rhombohedral ordered PbS0.75Se0.25 [R-3m, no. 166] (6 GPa) was studied in MACE-MPA-0 (machine-learned potential), where its mean atomic volume equals 25.4 A^3/atom.

cubic potassium hexabromoselenate (K2SeBr6) [Fm-3m, no. 225] (1 GPa) was studied in PBE+D3, where its mean atomic volume equals 30.8 A^3/atom. In experiments on K2SeBr6 (Fm-3m) at ambient pressure, the volume is 30.91 Å³/atom (diffraction).

Within rev-vdW-DF2, Rb2WTlF6 [Fm-3m] is found to have a mean atomic volume of 20.6 A^3/atom.

monoclinic indium monotelluride (InTe) [C2/m, no. 12] was studied in LDA, where its mean atomic volume equals 30.1 A^3/atom. Measurements on InTe (Fm-3m) find a volume of 29.22 Å³/atom (diffraction).

β-sodium disulfide (-0.5% [0001] uniaxial strain) was studied in PBE, where its mean atomic volume equals 22.5 A^3/atom. Experimentally, unstrained NaS (R-3m) has a volume of 26.23 Å³/atom (diffraction).

trigonal ordered Cd0.125Zn0.875S0.75Te0.25 [P3m1, no. 156] ((11-20) biaxial strain, ε = +0.5%) was studied in PET-OMAD-S (machine-learned potential), where its mean atomic volume equals 22.1 A^3/atom.

Within PBE, hexagonal SmFeCo3B [P6/mmm, no. 191] is found to have a mean atomic volume of 12.8 A^3/atom.

Sn2GeSiO8 [Pm] (+1.5% biaxial strain in the (001) plane) was studied in PBEsol, where its mean atomic volume equals 10.5 A^3/atom.

rhombohedral ScGaAl2O6 [R3, no. 146] was studied in CHGNet 0.3.0 (machine-learned potential), where its mean atomic volume equals 9.8 A^3/atom.

GeSi2O6 [C222] (-1% uniaxial strain along [001]) was studied in PBE, where its mean atomic volume equals 15.1 A^3/atom.

tetragonal ordered Ba0.5Sr0.5Ti0.5Hf0.5O3 [I-4, no. 82] ((110) biaxial strain, ε = +1%) was studied in PBEsol, where its mean atomic volume equals 13.2 A^3/atom.

Within PET-MAD-S 1.6 (machine-learned potential), vacancy-ordered double perovskite cesium tellurium chloride (-0.5% [110] uniaxial strain) is found to have a mean atomic volume of 32.5 A^3/atom. Measurements on unstrained Cs2TeCl6 (Fm-3m) find a volume of 31.69 Å³/atom (diffraction).